Calculated properties

## vacancy-ordered double perovskite Br<sub>6</sub>Cs<sub>2</sub>Sn [Fm-3m]
rVV10 results
unit-cell edge length a: 10.825 Å
measured: a = 10.8 Å

## Co<sub>3</sub>Lu [R-3m]
HSEsol results
spin moment of lutetium: 0.32 Bohr magnetons
spin moment of cobalt: 2.00 Bohr magnetons

## cubic AlP
HSE06+D3 results
zone-center TO phonon frequency: 460 cm-1
measured: zone-centre TO phonon = 54.5 meV (zincblende)

## NbN [Fm-3m]
r2SCAN0 results
unit-cell edge length a: 4.379 Å
measured: a = 4.393 Å (fcc, 298 K)

## AlB2-type Si<sub>2</sub>Y
revPBE+D3 results
E<sub>form</sub>: -0.67 eV atom⁻¹

## D8m Si<sub>3</sub>V<sub>5</sub>
r2SCAN+D4 results
mean atomic volume: 12.7 Å³/atom
measured: volume = 13.21 Å³/atom (diffraction)

## Be [P6<sub>3</sub>/mmc]
OFR2 results
effective isotropic shear modulus μ: 160 GPa
isotropic Young's modulus: 332 GPa
ν<sub>iso</sub>: 0.0396
C11: 313 GPa
C12: 25.9 GPa
C13: 5.6 GPa
measured: shear modulus = 143 GPa (hcp), Young's modulus = 300 GPa (hcp), Poisson's ratio = 0.05 (hexagonal), C11 = 292 GPa (single crystal), C12 = 26.7 GPa (single crystal, 298 K, adiabatic), C13 = 14 GPa (single crystal, 300 K)

## GaKSe<sub>4</sub>Sn [I222], using the r2SCAN-rVV10 relaxed structure
G0W0@r2SCAN results
computed band-gap energy: 3.29 eV
measured: GaKSe4Sn (γ, cubic, Pa-3): band gap = 2.1 eV

## antifluorite K<sub>2</sub>Te
AM05 results
E<sub>form</sub>: -0.99 eV atom⁻¹

## wurtz-stannite AgCd<sub>2</sub>GaS<sub>4</sub>
HSE06 hybrid DFT results
unit-cell edge length a: 8.211 Å
b lattice parameter: 6.946 Å
c-axis lattice parameter: 6.641 Å
measured: a = 8.139, b = 6.939, c = 6.601 Å (on the paper's own axes)

## GdPd [Cmcm]
HSE06+D3 results
total magnetic moment per atom: 3.67 μ_B/atom

## Na<sub>6</sub>OS<sub>8</sub>Si<sub>3</sub> [P2<sub>1</sub>/c]
B3LYP results
computed direct gap E<sub>g</sub>^dir: 4.82 eV

## Dy-211 (BaCuDy<sub>2</sub>O<sub>5</sub>)
r2SCAN+rVV10 results
remark: in its own antiferromagnetic order; 4f moments left out
total magnetic moment per atom: 0.00 μ_B/atom

## CuLaOSe [P4/nmm]
DFT (PBEsol) results
mean atomic volume: 17.4 Å³/atom
measured: volume = 18.19 Å³/atom (diffraction)

## powellite (CaMoO<sub>4</sub>), using the r²SCAN-relaxed structure
r2SCAN0 results
computed band-gap energy: 5.94 eV
measured: band gap = 3.79 eV (tetragonal scheelite, powder, UV-vis diffuse reflectance)

## CoSnTi [F-43m]
vdW-DF-cx results
total magnetic moment per atom: 0.00 μ_B/atom
measured: saturation moment per atom = 0.119 μB (C1_b half-Heusler)